Computed values

* rhombohedral Y2NiZnO6 (space group R-3, no. 148): hybrid DFT (HSE06) ΔE_f -2.35 eV/atom
* ScPtAgZn (space group F-43m), (110) surface, 9.0 Å film: DFT-PBEsol (remark: doubtful) density of electronic states g(E) within roughly 0.2 eV on either side of the Fermi level 0.480 states/eV per atom
* monoclinic Ga3Al3N5P (space group Cm, no. 8), Al(Ga)⁰ (site 1 of 3), relative to the pure elements, supercell of 36 atoms: DFT (r2SCAN) defect formation enthalpy ΔH_f -1.46 eV
* orthorhombic Al7P6As (space group Imm2, no. 44), V(P)⁰ (site 1 of 3), 28-atom simulation cell: DSH (remark: doubtful) calculated largest energy gap near the Fermi level 0.640 eV, total spin magnetic moment of the cell 0.000 μ_B, max. atomic spin moment m_s 0.000 μ_B
* La8P3Se5 (space group R-3m), neutral Se vacancy (site 3 of 3), 32-atom cell, from the pure elements: PET-MAD-S 1.6 (machine-learned potential) defect formation enthalpy ΔH_f 5.13 eV
* 1T-hafnium disulfide (space group P-3m1, no. 164), Ga(Hf), 1 of 9 replaced: r²SCAN+D3(BJ) length of lattice vector a 3.625 Å, lattice parameter c 5.754 Å, mean dopant-site bond length (CN = 6) 2.487 Å, per-atom volume change ΔV/V_0 -2.373 %
* alpha-cristobalite silica (space group P41212, no. 92): r²SCAN-L cell volume per atom 13.8 Å³ per atom [experimental value: volume 14.40 Å³/atom (338 K, diffraction)]
* rhombohedral Cs2K2ZnSb2 (space group R-3m, no. 166), Ge(Sb), 1 of 8 replaced: PBE0 (remark: doubtful) calculated largest energy gap near the Fermi level 1.407 eV, calculated highest occupied to lowest unoccupied eigenvalue gap 1.407 eV
* rhombohedral Hf3Zr9O4 (space group R32, no. 155), B(i)⁰, 32-atom simulation cell: DFT (r2SCAN) largest host-atom relaxation distance 0.054 Å
* monoclinic Gd2Si2O7 (gadolinium pyrosilicate) (space group P21/c, no. 14), V(O)⁰ (site 4 of 4), relative to the pure elements, supercell of 44 atoms: SOGGA (remark: doubtful: it includes the strain energy of another functional's geometry) defect formation enthalpy ΔH_f 5.88 eV
* Li2CrCl4 (space group C2/c), neutral Cr interstitial, 28-atom cell: DD-RSH-CAM (remark: not the ground state) total spin magnetic moment of the cell 22 μ_B, max. atomic spin moment m_s 4.313 μ_B
* NbVO5 (space group Pnma), Hf substituting for Nb, 1 in 4: r²SCAN+rVV10 energy of substitution 0.19 eV